DFT results

Compound & Symmetry & Case & Theory & Remark & Result & experiment \\
\hline
Cs1 F4 H2 K1 & I422, #97 & - & PBE+D3(BJ) & - & atomic volume 17 Å³/atom & - \\
(111)-oriented γ′-TiCo$_3$ surface & - & film thickness 4.1 Å & SevenNet-l3i5 (machine-learned potential) & - & specific surface energy 1.9 J/m² & - \\
N2 Nb1 Zr1 & P-6m2, #187 & - & PBE & - & density of states within about 0.4 eV of the Fermi energy 0.382 states/eV per atom & - \\
Al2 Ca1 Pb1 Si1 & P3m1, #156 & - & PBE & - & E$_f$ -0.1 eV atom⁻¹ & - \\
Y2In & P63/mmc & (10-10) surface, 13.8 Å film & PET-OMat-S (machine-learned potential) & - & specific surface energy 1.0 J/m² & - \\
(010)-oriented Co1 Ni1 Si2 surface & Pmc2$_1$, #26 & film thickness 5.7 Å & rev-vdW-DF2 & doubtful: it includes the strain energy of another functional's geometry & specific surface energy 3.3 J/m² & - \\
As1 Ga1 In1 Sb1 & R3m, #160 & substitutional Ge on the Sb site, site fraction 1/7 & PBE & - & lattice constant a 4.335 Å; c 21.73 Å; mean distance between the dopant and its 4 nearest neighbours 2.582 Å; relative change in volume per atom -1.942 % & - \\
(11-20)-oriented Li2 Zn1 surface & R3m, #160 & film thickness 5.7 Å & PET-OMat-S (machine-learned potential) & - & specific surface energy 0.5 J/m² & - \\
chromium disilicide & I4/mmm, #139 & substitutional Ta on the Cr site, site fraction 1/9 & PBEsol & - & lattice constant a 3.081 Å; c 7.564 Å; mean distance between the dopant and its 10 nearest neighbours 2.558 Å; relative change in volume per atom 3.032 % & - \\
Ba2SnTiO6 & P4mm & Cl substituting for O (next to 2 Sn), 1 in 24 & PBE & - & lattice constant a 5.786 Å; c 4.476 Å; mean distance between the dopant and its 2 nearest neighbours 2.481 Å; relative change in volume per atom 6.323 % & - \\
rock-salt ZrN & Fm-3m & (001) surface, 11.4 Å film & PBE & - & density of states within about 0.2 eV of the Fermi energy 0.332 states/eV per atom & - \\
(110)-oriented tetragonal calcium carbide surface & - & film thickness 13.5 Å & PBEsol & - & ionisation energy 4.9 eV & - \\
(001)-oriented indium niobate surface & P2/c, #13 & film thickness 7.7 Å & MACE-MPA-0 (machine-learned potential) & - & specific surface energy 1.1 J/m² & - \\
C2 Ca1 Ga2 & P2/m, #10 & - & PBEsol & doubtful: it includes the strain energy of another functional's geometry & E$_f$ 0.5 eV atom⁻¹ & - \\
Al1 As2 B1 & P-4m2, #115 & - & WC & doubtful: it includes the strain energy of another functional's geometry & formation energy referenced to the F-43m phases of BAs and AlAs 218.7 meV/atom & - \\
Ga1 In5 Te6 & - & 2D form & HSE03 & - & ionisation energy 5.7 eV & - \\
Ge6 Hf1 Ta2 & C222, #21 & neutral vacancy on the Ge sublattice (next to 5 Ge, 3 Hf and 2 Ta), calculated in a cell of 36 atoms & LDA & - & density of states within about 0.4 eV of the Fermi energy 0.336 states/eV per atom & - \\
(11-20)-oriented Cd1 Pb4 S1 Te4 surface & R3m, #160 & film thickness 4.4 Å & r²SCAN & - & ionisation energy 5.0 eV & - \\
N6 Nb1 Ta5 & P-62m, #189 & - & SCAN & doubtful: it includes the strain energy of another functional's geometry & formation energy referenced to the P-62m phases of TaN and NbN -5.766 meV/atom & - \\
paraelectric antimony sulfoiodide & Pnma, #62 & - & r2SCAN+D3(BJ) & - & lattice constant a 8.643 Å; b 4.080 Å; c 10.25 Å & a = 8.52, b = 4.1, c = 10.13 Å (diffraction, on the paper's own axes) \\
Ge3Si3N8 & R-3m & Ga substituting for Si (6-fold site), 1 in 6 & PET-OMat-S (machine-learned potential) & - & substitution energy 3.2 eV & - \\
tin carbide & P6$_3$mc, #186 & neutral vacancy on the Sn sublattice (site 1 of 3), calculated in a cell of 36 atoms & LDA & doubtful: the moment doesn't fit the electron count, so bands are partly filled on this k-mesh & total magnetic moment per cell 2.75 μB; largest single-site spin moment (m$_{max}$) 0.747 μB & - \\
Cl3 Li1 N3 Na2 Sc3 & Cm, #8 & - & PET-MAD-S 1.6 (machine-learned potential) & - & E$_f$ -1.8 eV atom⁻¹ & - \\
(11-20)-oriented sodium yttrium fluoride surface & R-3m, #166 & film thickness 3.9 Å & PBE0@PBE & - & electron affinity (EA) 1.1 eV & - \\